First-principles data

CuBC4N4 [P-43m] was studied in r2SCAN+rVV10, where its magnetic moment per atom equals 0.0 Bohr magnetons per atom.
Within r2SCAN+rVV10, the (20-21) ordered Cs0.25K0.75 surface [P63/mmc, No. 194] is found to have a work function of 2.3 eV.
Within HSE06, palladium tin fluoride (PdSnF6) [R-3, No. 148] is found to have a computed direct gap Eg^dir of 4.24 eV.
The (01-12) surface of Y2Co17 [R-3m] was studied in r2SCAN, where its surface energy equals 2.2 J m⁻².
Within r2SCAN+D4, bismuth disulfide (BiS2) [C2/m, No. 12] is found to have a magnetic moment per atom of 0.0 Bohr magnetons per atom.
Within r2SCAN, Ni6Zn5Al [C2/m] is found to have a magnetic moment per atom of 0.0 Bohr magnetons per atom.
Within r2SCAN, interstitial S in Fe2Pd [Fd-3m] is found to have an interstitial sulfur binding energy of -1.52 eV, a ΔV on adding one S atom of 19.7 Å³ and a change in the cell's net magnetic moment due to a single sulfur interstitial of -0.22 μB.
Within r2SCAN, Lu16V15SbO64 [I-4m2] is found to have an average volume per atom of 13 Å³/atom.
Within HSE06, MgHgSeS [R3m, No. 160] is found to have a computed direct gap Eg^dir of 1.24 eV.
Cd2OS [I-42d] was studied in r2SCAN+rVV10, where its average volume per atom equals 20 Å³/atom.
Within r2SCAN+U, Ca8La8Co7InNb8O48 [P1, No. 1] is found to have a formation energy per atom of -3.0 eV atom⁻¹.
Within r2SCAN, neodymium cobalt silicide (NdCoSi2) [Cmcm, No. 63] (remark: −0.42 eV and −0.75 eV on other faces) is found to have a r²SCAN adsorption energy of H of -0.41 eV.
Within HSEsol, In5As3Se3 [Pmm2] is found to have an average volume per atom of 29 Å³/atom.
the (20-21) NiAs-type IrSb surface was studied in r2SCAN, where its work function equals 4.7 eV.
Within r2SCAN, the (10-1) intermetallic FeRh6Al3 surface [P21/m, No. 11] is found to have a surface energy of 2.4 J m⁻².
titanium rhodium tin antimonide (Ti4Rh4SnSb3) [P-43m, No. 215] was studied in r2SCAN, where its average volume per atom equals 19 Å³/atom.
Sr8Mn4Ge7SiO4S24 [Cm] was studied in r2SCAN, where its average volume per atom equals 24 Å³/atom.
Within r2SCAN, the (010) Sc5GeS5 surface [C2/m, No. 12] is found to have a CO2 adsorption energy ΔE_ads in the molecular state from r2SCAN of -1.06 eV.
Within r2SCAN, Gd3AsS2 [P-3m1, No. 164] is found to have an average volume per atom of 23 Å³/atom.
Within r2SCAN, hafnium rhodium germanide (HfRh3Ge2) [P63/mmc, No. 194] is found to have an A({0001})/A_total from the Wulff construction of 8.3 %.
Within r2SCANh, lanthanum bismuth selenide (La3BiSe6) [Pnnm, No. 58] is found to have a computed energy band gap of 1.6 eV.
Within r2SCAN, calcium zinc oxide (Ca2ZnO3) [Cmc21, No. 36] is found to have a magnetic moment per atom of 0.0 Bohr magnetons per atom.
Within HSE06, thallium palladium oxide (TlPd3O4) [Fm-3m, No. 225] is found to have a computed energy band gap of 2.6 eV.
Within r2SCAN+rVV10, titanium vanadium germanide (Ti3V2Ge3) [P63/mcm, No. 193] is found to have an average volume per atom of 15 Å³/atom.
Within r2SCAN, D022 TiAl3 [I4/mmm] is found to have a minimum site-exchange energy of two unlike atoms of 2.07 eV.
Within r2SCAN, the (11-23) surface of V3N2 [R-3c] (remark: on (11−23), O next to V, H to N) is found to have a dissociative chemisorption energy of H2O with fragments on neighbouring sites at the r²SCAN level of -2.05 eV.
magnesium sulfide (MgS) [F-43m, No. 216] was studied in r2SCAN, where its average volume per atom equals 23 Å³/atom. When MgS (Fm-3m) is measured, the volume is 17.61 Å³/atom (diffraction).
intermetallic YSc2Rh [Pnma, No. 62] was studied in r2SCAN, where its formation energy per atom equals -0.5 eV atom⁻¹.
Within BEEF-vdW, Fe5Al6 [I4/mmm] is found to have an average volume per atom of 12 Å³/atom.
silver copper gallium oxide (AgCuGa2O4) [P-6m2, No. 187] was studied in r2SCAN, where its vertical energy gap from the conduction band edge to the next band up equals 2.07 eV, its smallest energy separation to the next band among states near the valence band maximum equals 0.84 eV, its smallest principal effective mass of holes equals 2.18 m0, its magnitude of the exchange splitting of the valence band edge equals 0.00 eV and its vertical energy spacing from the valence band edge to the next band below equals 0.86 eV.
Within r2SCAN, thallium bismuth oxide (TlBi2O6) [P42/mnm, No. 136] is found to have a shear modulus G of 51 GPa and a Young's modulus of 136 GPa.
barium lanthanum telluride (BaLa2Te4) [I-42d, No. 122] was studied in r2SCAN+rVV10, where its bulk modulus B equals 47 GPa.